Crystal, Symmetry, Case, Theory, Remark, Result, lab value
potassium titanium chloride (KTiCl₃), "P6₃/mmc, No. 194", -, r2SCAN+rVV10, -, volumetric mass density 2.61 g/cc; energy relative to competing phases 1 meV atom⁻¹; E_coh 4.00 eV per atom, -
calciborite (CaB2O4), Pccn, -, r²SCAN, -, cell volume per atom 10 Å³/atom, volume = 10.35 Å³/atom (diffraction)
Sr2NiH6, I4/mmm, -, r²SCAN, -, magnetic moment 0.0 μ_B/atom, -
KMnO2, C2/m, -, r2SCANh, -, cell volume per atom 13 Å³/atom, -
magnesium manganese sulfide (MgMnS₂), "Pbcn, No. 60", transition: Néel, "r2SCAN fit to orders, Monte Carlo", -, T_N (fit to magnetic configurations) 268 K, -
KMnCrTe2, I-4m2, -, r²SCAN, -, volumetric mass density 4.61 g/cc; energy relative to competing phases 21 meV atom⁻¹; E_coh 3.17 eV per atom, -
NaSbB₂O₆, "R-3, No. 148", -, the RPA on the volume (on PBEsol's orbitals), -, V_RPA 10.70 Å³/atom, -
aluminum thorium niobium oxide (AlThNbO₆), "Cm, No. 8", -, HSE06, -, computed band gap Eg 4.7 eV, -
ReCsO₂F₄, "Cm, No. 8", -, r2SCAN+rVV10, -, cell volume per atom 18 Å³/atom, -
iron chromium oxide (Fe₃CrO₆), "Pc, No. 7", transition: Néel, r2SCAN linear response, -, T_N^MFA (linear response) 1074 K; Weiss temperature from linear-response exchange parameters -1063 K; width of the magnon spectrum calculated by linear response 132 meV; spin-wave velocity vsw from linear-response theory 35.0 km s⁻¹, -
cobalt nickel arsenide (CoNi₃As₄), "P6₃/mmc, No. 194", -, r²SCAN, -, volumetric mass density 7.96 g/cc; E_coh 4.03 eV per atom; DOS at EF 0.49 per eV per atom, -
magnesium vanadium oxide (MgV₂O₆), "I4/mmm, No. 139", -, r2SCAN+U, -, enthalpy of formation -2.5 eV per atom, MgV2O6 (C2/m): formation enthalpy = -526.19 kcal/mol (298 K)
mercury gold sulfide (HgAu₂S₂), "C2/m, No. 12", -, r2SCAN+rVV10, -, computed hydrostatic band-gap deformation potential (∂Eg/∂ ln V) 10.46 eV; band gap pressure coefficient -324.0 meV per GPa, -
rubidium lanthanum bromide (Rb₃LaBr₆), "R-3c, No. 167", -, HSE06, -, computed band gap Eg 5.6 eV, -
Tm2Pt2Sn, P4/mbm, -, GGA-PBE, -, cell volume per atom 22 Å³/atom, -
yttrium ruthenium boride (YRuB₂), "Pnma, No. 62", -, r²SCAN, -, magnetic moment 0.0 μ_B/atom, -
nickel manganese oxide (Ni₂Mn₃O₈), "C2/m, No. 12", -, r²SCAN, -, cell volume per atom 10 Å³/atom, -
zinc molybdenum nitride (ZnMoN₂), "R3m, No. 160", -, HSE06, -, computed band gap Eg 0.2 eV, -
CaMg3Zn2P4, P-3m1, -, HSE06, -, computed band gap Eg 1.4 eV, -
potassium silver fluoride (KAgF₆), "R-3, No. 148", -, r²SCAN, -, magnetic moment 0.0 μ_B/atom, -
cobalt nickel beryllium phosphide (Co₃Ni₂Be₄P), "P4mm, No. 99", -, r²SCAN, the magnetic order is undecided, "maximum local moment m_max 0.15 Bohr magnetons; μ0M 0.02 T; magnitude of the spin polarisation of the Fermi-level density of states 1 %; lowest energy among non-FM spin configurations, referenced to FM 0.0 meV per magnetic atom", -
Hf-V compound HfV₂, "I4₁/amd, No. 141", without spin polarization, r²SCAN, -, computed band gap Eg 0.0 eV, "HfV2 (C15 Laves (MgCu2 type), Fd-3m): band gap = 0 eV (a metal, no gap)"
Ba2YTaO6, Fm-3m, -, TASK, -, computed offset of the lowest direct gap above the band gap from the TASK meta-GGA 0.00 eV, -
Sb₂AsS₂, "C2/m, No. 12", -, r2SCAN+D4, -, enthalpy of formation -0.2 eV per atom, -
TlSiTe₂, "P2₁/c, No. 14", -, HSE06, -, computed smallest direct gap 1.80 eV, -
N₂O₆I₂, "C2, No. 5", -, HSE06, -, computed smallest direct gap 3.19 eV, -
thallium iron sulfide (TlFeS₂), "I-42d, No. 122", -, r²SCAN, -, energy by which the lowest altermagnetic ordering is favored over its best non-AM competitor 87.8 meV per magnetic atom, -
NbSeBr, "R3m, No. 160", -, r²SCAN, -, enthalpy of formation -1.1 eV per atom, -
Hf-Ir-Pt-Sn compound Hf₃IrPt₂Sn₃, "Imm2, No. 44", without spin polarization, GGA-PBE, -, volumetric mass density 12.53 g/cc; E_coh 6.11 eV per atom; DOS at EF 0.72 per eV per atom, -
lithium beryllium niobium oxide (LiBeNbO₃), "P3m1, No. 156", without spin polarization, r²SCAN, -, volumetric mass density 4.76 g/cc; E_coh 6.02 eV per atom, -
Mg₂BN₂Cl, "Imm2, No. 44", -, r²SCAN, -, shear modulus of elasticity 25 GPa; E-modulus 68 GPa, -
AgP2, P21/c, -, r2SCANh, -, magnetic moment 0.0 μ_B/atom, -